1. Zr2GeSiO8 (space group P3), +1.5% uniaxial strain along [11-20]: CHGNet 0.3.0+D3(BJ) (machine-learned potential) volume 24.3 Å³ per atom
2. hawleyite (CdS): DFT (PBE) volume 26.0 Å³ per atom; vs lab value: volume = 24.81 Å³/atom (diffraction)
3. AgAl4 (space group P-6m2), -2% (11-20) biaxial strain: EAM (force field) (remark: doubtful: it relaxed to a cell whose proportions differ from the given one's by over 8%) volume 16.6 Å³ per atom
4. wurtzite AlAs (space group P63mc): DFT (PBEsol) volume 22.9 Å³ per atom; vs lab value: AlAs (F-43m): volume = 22.67 Å³/atom (diffraction)
5. Cs2NaAuCl6 (space group I4/mmm), at 1.5 GPa: DFT (PBE) volume 29.6 Å³ per atom
6. NiSiW (space group Amm2), external pressure of 6 GPa: DFT (PBEsol) volume 11.9 Å³ per atom
7. NiAs-type NiSe: r2SCAN+rVV10 volume 15.0 Å³ per atom; vs lab value: volume = 15.55 Å³/atom (diffraction)
8. Ga2AlN3 (space group P3m1), +1.2% biaxial strain in the (10-10) plane: PET-OMAD-S (machine-learned potential) volume 11.3 Å³ per atom
9. HfMn4Sc (space group F-43m): PET-OMat-S (machine-learned potential) volume 14.0 Å³ per atom
10. SrHfSb2Te2 (space group P4mm), -2.25% biaxial strain in the (100) plane: PET-OMAD-S+D3(BJ) (machine-learned potential) volume 25.6 Å³ per atom
11. MgO6WZn2 (space group I4/m): DFT (PBE) volume 11.3 Å³ per atom
12. Sc2GeHfO7 (space group Cm): AM05 volume 13.5 Å³ per atom
13. rock-salt GaP: PET-OMat-S (machine-learned potential) volume 17.2 Å³ per atom; vs lab value: GaP (F-43m): volume = 20.24 Å³/atom (diffraction)
14. beta-Mn2O7V2 (space group C2/m), under uniaxial strain of -1.5% in the [100] direction: DFT (PBE) volume 12.6 Å³ per atom; vs lab value: unstrained Mn2O7V2 (C2/m): volume = 12.85 Å³/atom (diffraction)
15. ZnSiO3 (space group Imm2), +2.4% biaxial strain in the (100) plane: MACE-MPA-0 (machine-learned potential) volume 9.5 Å³ per atom; vs lab value: unstrained ZnSiO3 (C2/c): volume = 11.05 Å³/atom (diffraction)
16. ordered Ge0.75Si0.25 (space group P3m1): Tersoff (force field) volume 21.9 Å³ per atom